Q: What does DFT-PBE give for Cs4BiTaCl12 [R-3m] (biaxial ε∥ = +0.5%, (0001) plane) (remark: doubtful)?
A: The unit cell dimension c is 38.43 Å.

Q: What does DFT-PBEsol give for HfCo6Ge3Si3 [P-6m2] (+1.5% uniaxial strain along [11-20])?
A: The V/N is 12.4 Å^3/atom.

Task: estimate the DFT-PBEsol result for Li2CoCl4 [Cmmm] (uniaxially strained by +1% along [010]).
Answer: a-axis length 7.190 Å, cell parameter along the b axis 10.15 Å, unit cell dimension c 3.452 Å, mass per unit volume 2.830 g/cc, average nearest-neighbor distance 2.430 Å and distance from cobalt to the closest atom in its first coordination shell 2.394 Å
Measurements on Li2CoCl4 (low temperature orthorhombic, Cmmm) find a = 7.139, b = 10.19, c = 3.594 Å (3.5 K, neutron powder diffraction, on the paper's own axes).

Task: estimate the DFT-r2SCAN result for Al3O4 [Imma] (at 6 GPa).
Answer: average DOS within approximately ±0.4 eV of the Fermi level 0.178 states/eV per atom

Task: estimate the DFT-r2SCAN result for InSn [P63/mmc].
Answer: lowest ω_opt(Γ) (< 0 if imaginary) 76.37 cm⁻¹

Q: What does DFT-PBEsol give for In2NP [P3m1]?
A: The mass per unit volume is 5.687 g/cc, the average nearest-neighbor distance is 2.262 Å, the a-axis length is 3.812 Å, the unit cell dimension c is 6.372 Å and the ⟨dNN⟩ (P site, 4-fold coordination) is 2.479 Å.

Task: estimate the DFT-PBE result for PtPdSi2 [Pmc21] (uniaxially strained by +1.5% along [010]).
Answer: a-axis length 3.524 Å, cell parameter along the b axis 6.171 Å, unit cell dimension c 5.621 Å, mass per unit volume 9.717 g/cc, average nearest-neighbor distance 2.451 Å and distance from silicon to the closest atom in its first coordination shell 2.430 Å

Task: estimate the DFT-PBE result for InSb [Pmmn] (biaxial ε∥ = +0.5%, (100) plane).
Answer: average DOS within approximately ±0.2 eV of the Fermi level 0.630 states/eV per atom, mean magnitude of the group velocity on the Fermi surface 7.892 10⁵ m/s, strain energy 0.410 meV per atom and mean in-plane stress σ∥ (positive = tensile) 0.243 GPa

Q: What does MS2 give for CdSiAsCl [P3m1] (remark: doubtful: the average over energy may be far from the value at the Fermi level itself, and can even change the other way)?
A: The average DOS within approximately ±0.2 eV of the Fermi level is 0.172 states/eV per atom.

Task: estimate the DFT-r2SCAN result for Cu2AuAl [Fm-3m] (at 7.5 GPa) (remark: without LO-TO splitting).
Answer: highest optical phonon frequency at Γ 265 cm⁻¹

Task: estimate the HSE06@PBE result for GeSiO4 [Cmmm] (biaxial ε∥ = +1.6%, (001) plane).
Answer: computed bandgap 4.44 eV

Task: estimate the r²SCAN+rVV10 result for GdRu2Ge2 [I4/mmm] (+1% biaxial strain in the (001) plane).
Answer: net magnetic moment μ 1.44 Bohr magnetons per atom
Experiment gives unstrained GdRu2Ge2 (I4/mmm) a saturation moment per atom of 1.4 μB (in a saturating field, 2 K, vibrating-sample magnetometry).